[HSE06] trigonal Pt₃In₂Cu [No. 164], on the lattice of Pt3Ag2Cu: calculated band gap = 0.00 eV
[HSE06] Nb2Ru5Ir [Amm2], on the lattice of V2Ru5Ir: calculated band gap = 0.00 eV
[HSE06] orthorhombic Ag₂SiSe₃ [No. 36]: calculated band gap = 1.57 eV
[evGW0@r2SCAN] Ba2InTaO6 [Fm-3m]: calculated band gap = 6.34 eV
[HSE06] TaMo4VC3 [P3m1]: calculated band gap = 0.00 eV
[HSE06] half-Heusler CuMgBi, at 3 GPa: calculated band gap = 0.00 eV
[HSE06] chalcostibite copper antimony disulphide, +1.2% biaxial strain in the (100) plane: calculated band gap = 1.46 eV [experiment: unstrained CuSbS2 (Pnma): band gap 1.5 eV (approximate)]
[HSE06] monoclinic Na₂LaBiS₄ [No. 10]: calculated band gap = 2.57 eV
[HSE06] cubic aluminium monoselenide (AlSe) [No. 225]: calculated band gap = 0.00 eV
[HSE06] orthorhombic SrNiPtZn₂ [No. 63]: calculated band gap = 0.00 eV
[HSE06] monoclinic HfZr₅Al₃N₃ [No. 8]: calculated band gap = 0.00 eV
[BEEF-vdW] orthorhombic Ag₅Pt [No. 47]: calculated band gap = 0.00 eV
[rMS-RPBEl] trigonal HfSeTe [No. 156], at 3 GPa: calculated band gap = 0.00 eV
[DD-RSH-CAM] rhombohedral GaSF [No. 160], at 6 GPa: calculated band gap = 5.93 eV
[HSE06] Sc2Te [I4/mmm], -3% biaxial strain in the (001) plane: calculated band gap = 0.00 eV
[mBEEF] rhombohedral ordered Cd₀.₂₅Mg₀.₇₅Se [No. 166]: calculated band gap = 1.63 eV
[HISS] Mg4IrRhGe2 [P-6m2]: calculated band gap = 0.00 eV
[vdW-DF-C09] cubic CaAlLaGa [No. 216]: calculated band gap = 0.00 eV
[HSEsol] tetragonal LaAg₂Al₂ [No. 139]: calculated band gap = 0.00 eV
[r2SCANh] rhombohedral PbZn₄SeTe₄ [No. 160]: calculated band gap = 1.04 eV
[HSE06] cubic SrTiO3 [Pm-3m]: calculated band gap = 3.36 eV [experiment: band gap 3.2 eV (powder, photoelectrochemical photocurrent spectrum)]
[LDA] cubic calcium indium oxide (CaIn₂O₄) [No. 227], -2.4% biaxial strain in the (001) plane: calculated band gap = 2.00 eV [experiment: unstrained CaIn2O4 (Pnma): band gap 3.2 eV (powder, approximate, RuO2-loaded photocatalyst)]
[M05] InAlB2N4 [Pm]: calculated band gap = 4.41 eV
[HSE06] cubic LiCaCoH₆ [No. 216], +1% biaxial strain in the (110) plane: calculated band gap = 4.49 eV
[HSE06] monoclinic iridium dinitride (IrN₂) [No. 14]: calculated band gap = 1.18 eV
[HSE06] Si4GeC3 [P-43m]: calculated band gap = 0.00 eV
[M06-HF] AgInSnTe2Se2 [P1]: calculated band gap = 6.03 eV
[HSE06] tetragonal DyRu₂P₂ [No. 139]: calculated band gap = 0.00 eV
[TM] Cs2NaInCl6 [Fm-3m]: calculated band gap = 3.44 eV [experiment: optical gap 4.9 eV (powder, UV-vis absorption)]
[OFR2] tetragonal NbAu₂ [No. 139]: calculated band gap = 0.00 eV
[HISS] trigonal Ga₆PAs₃Sb₂ [No. 156]: calculated band gap = 0.42 eV
[HSE06] MgAl2GeO6 [R3], on the lattice of MgAl2SnO6: calculated band gap = 5.61 eV